{"compound": "Mo1 Pt4 Ru1 Si6", "space_group": "Pm, monoclinic", "system": "+2.25% shear strain between [010] and [001]", "method": "PET-OMat-S (machine-learned potential)", "strain-induced change in total energy [meV atom⁻¹]": 2.554, "shear stress τ [GPa]": 2.466}
{"compound": "Ag1 In1", "space_group": "P3m1, trigonal", "system": "+2.4% biaxial strain in the (0001) plane, other dimensions held", "method": "LDA", "remark": "doubtful: the k-mesh, or the interpolation on it, may be too coarse", "electronic DOS in a window of about ±0.2 eV centered on the Fermi energy [states/eV per atom]": 0.358}
{"compound": "Co1 Si2", "space_group": "I4/mmm, tetragonal", "method": "r2SCAN", "remark": "doubtful: it includes the strain energy of another functional's geometry", "total energy relative to the CaF₂-type structure [meV atom⁻¹]": 425.9}
{"compound": "Se7 Te1 Ti2 W2", "space_group": "P3m1, trigonal", "method": "rev-vdW-DF2", "volume per atom [A^3/atom]": 21.8}
{"compound": "As1 Mg3 P1", "space_group": "Pmm2, orthorhombic", "method": "HSEsol", "calculated band gap Eg [eV]": 1.84}
{"compound": "KLaTi2O6", "space_group": "I-42m", "system": "+1% uniaxial strain along [001]", "method": "PET-OMat-S (machine-learned potential)", "strain-induced change in total energy [meV atom⁻¹]": 0.809, "applied uniaxial stress (σ > 0 for tension) [GPa]": 2.144}
{"compound": "N8 Si3 Zr3", "space_group": "R3, rhombohedral", "method": "SevenNet-l3i5 (machine-learned potential)", "lowest q = 0 optical phonon frequency ν_opt (minus sign if imaginary) [1/cm]": 118.5}
{"compound": "Cd2 Ge1 O6 Si1", "space_group": "R3, rhombohedral", "method": "SevenNet-0 (machine-learned potential)", "remark": "without LO-TO splitting", "highest Γ-point phonon frequency [1/cm]": 701}
{"compound": "LiC12", "space_group": "P6/mmm", "method": "PBE+D3(BJ)", "unit cell dimension a [Å]": 4.289, "c-axis length [Å]": 6.983, "D_calc [g cm⁻³]": 2.255, "average distance from each atom to its closest neighbor [Å]": 1.499, "d_min(Li–first shell) [Å]": 2.339, "d_max from Li to its first coordination shell [Å]": 2.339, "experimental value": "a = 4.29, c = 7.02 Å (in situ neutron powder diffraction)"}
{"compound": "Zn4Sn2SiGeN8", "space_group": "P1", "system": "-3% biaxial strain in the (001) plane", "method": "PBE0@PBE", "calculated band gap Eg [eV]": 3.25}
{"compound": "Co2 O1 S1", "space_group": "P-4m2, tetragonal", "system": "spins ferromagnetic", "method": "HSE06", "net magnetization [μB/atom]": 0.50}
{"compound": "ordered Sn0.5Ge0.5O", "space_group": "Cmc21, orthorhombic", "method": "rev-vdW-DF2", "d_max from Sn to its first coordination shell [Å]": 2.471}
{"compound": "ThReB4", "space_group": "Cmmm", "system": "+1% biaxial strain in the (001) plane", "method": "MACE-MPA-0 (machine-learned potential)", "strain-induced change in total energy [meV atom⁻¹]": 3.591, "mean in-plane stress (negative in compression) [GPa]": 5.052}
{"compound": "C3 Nb1 V2", "space_group": "P-3m1, trigonal", "method": "MACE-MPA-0 (machine-learned potential)", "volume per atom [A^3/atom]": 9.8}
{"compound": "monoclinic CoSb2", "space_group": "P21/c", "method": "PBEsol", "electronic DOS in a window of about ±0.4 eV centered on the Fermi energy [states/eV per atom]": 0.275, "total energy with respect to the Pnnm structure [meV atom⁻¹]": -10.35}
{"compound": "Bi1 La4 Sb3", "space_group": "Pm-3m, cubic", "system": "-0.75% uniaxial strain along [001]", "method": "r2SCAN", "volume per atom [A^3/atom]": 35.5}
{"compound": "C1 Co2 S1", "space_group": "Pmn21, orthorhombic", "system": "-1.5% biaxial strain in the (010) plane", "method": "PBE", "remark": "doubtful", "c-axis length [Å]": 5.138, "strain perpendicular to the (010) plane [%]": 1.460}
{"compound": "C4 Ta3 Ti1", "space_group": "Cmmm, orthorhombic", "method": "WC", "electronic DOS in a window of about ±0.2 eV centered on the Fermi energy [states/eV per atom]": 0.320}
{"compound": "Ge1 Mn1 Sc2 Te5", "space_group": "P3m1, trigonal", "method": "r2SCAN", "max. atomic spin moment ms [μ_B]": 4.254}
{"compound": "half-Heusler TiRuSb", "space_group": "F-43m", "method": "PBEsol", "volume per atom [A^3/atom]": 18.8}
{"compound": "rock salt PbTe", "space_group": "Fm-3m, cubic", "system": "-1% biaxial strain in the (110) plane", "method": "rev-vdW-DF2", "strain-induced change in total energy [meV atom⁻¹]": 1.787, "mean in-plane stress (negative in compression) [GPa]": -0.805}
{"compound": "rock salt BaSe", "space_group": "Fm-3m, cubic", "system": "at 0.5 GPa", "method": "vdW-DF2", "conduction-band effective mass [m_0]": 0.39}
{"compound": "ordered CdS0.5Te0.5", "space_group": "P3m1, trigonal", "method": "PBEsol", "remark": "doubtful", "elastic modulus C44 [GPa]": 11.49, "Voigt-Reuss-Hill Poisson ratio ν_VRH": 0.376, "longitudinal sound speed in the polycrystalline material [km s⁻¹]": 3.475, "transverse acoustic velocity vT in polycrystalline form [km s⁻¹]": 1.547, "ΘD (elastic) [K]": 168.6}
{"compound": "Al1 As1 P1 Sb1", "space_group": "Pmm2, orthorhombic", "method": "PBE", "electronic DOS in a window of about ±0.2 eV centered on the Fermi energy [states/eV per atom]": 0.284}